Benchmark for NaAgZr2F11 (P-1)

Volume. In the lab it is 14.99 Å³/atom (diffraction). Calculations give 15.97 Å³/atom with PBE and 14.94 Å³/atom with r2SCAN.